Formula & Symmetry & Case & Functional & Remark & Result & experiment \\
\hline
NbPO5 & P4/nmm & -2% biaxial strain in the (001) plane & PET-OMat-S (machine-learned potential) & without LO-TO splitting & highest optical phonon frequency at Γ 1173 cm^-1 & - \\
VFeIrGe & F-43m & - & SevenNet-l3i5 (machine-learned potential) & not the ground state & polycrystalline shear modulus in the Voigt-Reuss-Hill approximation 49.24 GPa; polycrystalline Young's modulus (Hill) 136.4 GPa; elastic stiffness coefficient c$_{11}$ 229.1 GPa; elastic stiffness coefficient c$_{12}$ 181.6 GPa; elastic stiffness coefficient c$_{44}$ 79.86 GPa; Voigt-Reuss-Hill Poisson ratio ν$_{VRH}$ 0.385 & - \\
double perovskite Cs2CuBiCl6 & Fm-3m & at 8 GPa & GLLB-SC & - & computed band gap 2.12 eV & - \\
GeSc$_2$SeTe$_3$ & R3m & - & rev-vdW-DF2 & - & ΔH$_f$ -0.97 eV/atom & - \\
NiAs-type VS & - & - & PBE & - & V/N 13.3 Å^3/atom & volume 14.21 Å³/atom (diffraction) \\
HfMoS$_4$ & P-6m2 & - & r²SCAN & doubtful & D(E) averaged from about 0.2 eV below to about 0.2 eV above E$_F$ 0.118 states/eV per atom & - \\
ordered Hf$_{0.25}$Ti$_{0.75}$Se$_2$ & Cmmm & - & MACE-MPA-0 (machine-learned potential) & - & V/N 21.2 Å^3/atom & - \\
NaCu$_3$O$_2$ & R-3m & - & PBEsol & - & length of lattice vector a 5.992 angstrom; length of lattice vector c 8.279 angstrom; density ρ 4.753 g/cm3; mean nearest-neighbor separation 1.882 angstrom; shortest center-to-vertex distance in the Na coordination polyhedron 2.200 angstrom; largest Na–ligand distance in the first coordination shell 2.200 angstrom & - \\
Gd$_2$AuAs$_4$ & P-4m2 & - & PBEsol & - & total magnetic moment per atom 1.96 Bohr magnetons per atom & - \\
Sc4InBP6 & P3m1 & - & PBEsol & - & ΔH$_f$ -0.52 eV/atom & - \\
ordered InP$_{0.2}$As$_{0.8}$ & I-4 & - & AM05 & doubtful: it includes the strain energy of another functional's geometry & ΔH$_f$ -0.21 eV/atom & - \\
YSc$_6$N$_7$ & R-3m & - & PBEsol & - & D(E) averaged from about 0.4 eV below to about 0.4 eV above E$_F$ 0.043 states/eV per atom & - \\
alpha-GeTe & R3m & at 1.5 GPa & PBE0 & - & computed lowest direct band-gap energy E$_{dir}$ 1.177 eV & - \\
C$_5$HfN$_8$ & I-4 & - & PET-OMat-S (machine-learned potential) & without LO-TO splitting & highest optical phonon frequency at Γ 1494 cm^-1 & - \\
TiTaNbN$_3$ & Pmm2 & - & LDA & doubtful: it includes the strain energy of another functional's geometry & ΔH$_f$ -1.88 eV/atom & - \\
IrNi$_3$ & Pmm2 & - & MACE-MPA-0 (machine-learned potential) & - & V/N 12.0 Å^3/atom & - \\